In2Ga5AlN8 (space group P3m1), +0.8% biaxial strain in the (0001) plane
functional: GGA-PBE
lattice strain Δd/d0 of the (0001) planes: -0.408 %

B3 ZnO, shear strain of +3.6% between the [001] and [110] directions
functional: Tersoff (force field)
strain energy per atom: 2.702 meV per atom
tangential stress: 2.035 GPa

WC-type NbN
functional: GGA-PBE
lowest zone-center optical phonon frequency (negative if imaginary): 504.9 1/cm

paraelectric LiNbO3
functional: GGA-PBEsol
computed bandgap energy: 2.47 eV
expt.: LiNbO3 (R3c): band gap 4.0 eV (approximate value)

stannite Cu2CdSnSe4 (space group I-42m), lattice parameters set to Cu2ZnSnSe4 values
functional: GGA-PBE
nearest-neighbor distance averaged over all atoms: 2.449 Å
mean distance d_avg of the 4 nearest atoms from the Cd site: 2.632 Å

WMoO6 (space group P21), ε_biax = -1% in the (001) plane
functional: GGA-PBE
remark: doubtful
me*: 0.76 m_e

Ga2NP (space group P-3m1), at 3 GPa
functional: r²SCAN
DOS near EF (about ±0.2 eV): 0.255 states/eV per atom

super-tetragonal BiFeO3, ε_biax = +3% in the (001) plane
functional: LDA+U
maximum atom-resolved spin moment: 4.073 μB
expt.: unstrained BiFeO3 (rhombohedrally distorted perovskite, R3c): ordered moment 4.11 μB (single crystal, for Fe)

La2TiRuO6 (space group P4/mmm), at 6 GPa
functional: r²SCAN
ΔV/V0: -2.747 %

NaCrO2 (space group C2/m), at 12 GPa
functional: MACE-MPA-0 (machine-learned potential)
remark: doubtful
V/N: 10.0 A^3/atom

CsCl-type CsAu (space group Pm-3m)
functional: r²SCAN
bulk modulus B0: 14 GPa

Cd5S2Se2Te (space group I-4m2)
functional: PET-OMat-S (machine-learned potential)
c44: 21.85 GPa
Poisson's ratio from the Hill-averaged bulk and shear moduli: 0.344
polycrystalline longitudinal sound velocity: 3.591 km s⁻¹
shear sound speed (polycrystalline): 1.751 km s⁻¹
elastic Debye temperature θD: 189.5 K

RuFe2Pt (space group P4/mmm)
functional: SevenNet-0 (machine-learned potential)
remark: not the ground state
V/N: 13.7 A^3/atom

YLuAl2O6 (space group P-3m1)
functional: r²SCAN
remark: without LO-TO splitting
top zone-centre optical mode: 866 1/cm

fluorite-type NiSi2
functional: GGA-PBEsol
V/N: 13.0 A^3/atom
expt.: volume 13.17 Å³/atom (diffraction)

inverse spinel MgGa2O4 (space group Imma), -0.8% uniaxial strain along [010]
functional: r²SCAN
remark: doubtful
orientationally averaged effective hole mass (harmonic average): 0.964 m_e